First-principles data

Formula	Space group	observed	Functional	Theoretical min. direct gap [eV]
BiSCl	P21/m	BiSCl (Pnma): band gap 1.9 eV (powder)	DD-RSH-CAM	3.099